Computed values

crystal & space group & system & method & remark & result & expt. \\
\hline
Mg4MnSe4Te & I-4, tetragonal & - & r2SCAN & - & maximum local spin moment 4.476 Bohr magnetons; μ_orb of the most magnetic element 0.011 Bohr magnetons & - \\
TiCoBi & F-43m, cubic & fixed TiCoSb cell & LDA & - & maximum local spin moment 0.000 Bohr magnetons & - \\
TlMnBr3 & Pm-3m & - & SCAN & - & maximum local spin moment 4.433 Bohr magnetons & - \\
BaNiO2 & P3121, trigonal & fixed BaZnO2 cell & r2SCAN & - & maximum local spin moment 1.591 Bohr magnetons & - \\
NaCa2Fe2N3 & Cc & - & r2SCAN & - & maximum local spin moment 2.661 Bohr magnetons & - \\
MnSnF6 & P-1, triclinic & - & HSE06 & - & maximum local spin moment 4.479 Bohr magnetons & - \\
GdTaO4 & P2/c & - & optB88-vdW+U+SOC & - & maximum local spin moment 6.795 Bohr magnetons; maximum absolute m_orb over all atomic sites 0.009 Bohr magnetons & - \\
Cs3TbF6 & Fm-3m & - & PBEsol & - & maximum local spin moment 5.801 Bohr magnetons & - \\
H4MnO2F2 & C2/m & on the lattice of H4CuO2F2 & HSE12s & - & maximum local spin moment 4.652 Bohr magnetons; median optical excitation energy 17.76 eV & - \\
CrMn2I6 & C2/m & +1% biaxial strain in the (001) plane, other dimensions held & HSE06 & - & maximum local spin moment 4.549 Bohr magnetons & - \\
Ba3Fe3Si2TaO14 & P321 & spins parallel & PBEsol & - & maximum local spin moment 3.905 Bohr magnetons & - \\
Mn2O3 & R-3 & - & LDA & - & maximum local spin moment 4.904 Bohr magnetons & Mn2O3 (Pbca): ordered moment = 3.5 μB (for Mn, 2 K, neutron powder diffraction) \\
TiFePb & P63/mmc, hexagonal & - & PBEsol+SOC & not the ground state; doubtful & maximum local spin moment 1.436 Bohr magnetons & - \\
RbFeO6I & P312, trigonal & pressurized to 5 GPa & r2SCAN+SOC & - & maximum local spin moment 1.786 Bohr magnetons; maximum absolute m_orb over all atomic sites 0.007 Bohr magnetons & - \\
Hf2ZrMoO8 & P-42m & - & r2SCAN & - & maximum local spin moment 1.671 Bohr magnetons & - \\
GdCN2F & Cmcm, orthorhombic & fixed LaCN2F cell & HSE06 & - & maximum local spin moment 6.857 Bohr magnetons & - \\
Sr2CrTaO6 & I4/m, tetragonal & - & LDA+U & not the ground state & maximum local spin moment 2.766 Bohr magnetons & - \\
vanadium oxydifluoride (VOF2) & Imm2, orthorhombic & parallel (FM) spin order & r2SCAN+D3(BJ) & - & maximum local spin moment 1.062 Bohr magnetons & - \\
Li2CoCrO4 & C2/m, monoclinic & +0.5% axial strain in the [001] direction & HSE06 & - & maximum local spin moment 2.819 Bohr magnetons & - \\
lead iron tantalate (Pb2FeTaO6) & Pmm2, orthorhombic & -1% axial strain in the [001] direction & LAK & not the ground state & maximum local spin moment 4.171 Bohr magnetons & unstrained Pb2FeTaO6 (alloy, R3m): ordered moment = 3.08 μB (for Fe, 10 K, neutron powder diffraction) \\
cubic iron(III) fluoride & Pm-3m, cubic & parallel (FM) spin order & OFR2 & - & maximum local spin moment 4.240 Bohr magnetons & FeF3 (pyrochlore, Fd-3m): ordered moment = 3.32 μB (for Fe, neutron diffraction) \\
bismuth ferrite (BiFeO3) & P4mm, tetragonal & +2.4% axial strain in the [110] direction & r2SCAN+rVV10 & - & maximum local spin moment 3.939 Bohr magnetons; E_strain 4.385 meV/atom; uniaxial stress (tension positive) 4.580 GPa & unstrained BiFeO3 (R3c): ordered moment = 3.75 μB (for Fe) \\
BaFeCoO6 & P312, trigonal & pressurized to 1.5 GPa & PBEsol+SOC & - & maximum local spin moment 2.028 Bohr magnetons; maximum absolute m_orb over all atomic sites 0.017 Bohr magnetons & - \\
MgNiSn2O6 & R3 & spins ferromagnetic & PBEsol+U & - & maximum local spin moment 1.761 Bohr magnetons & - \\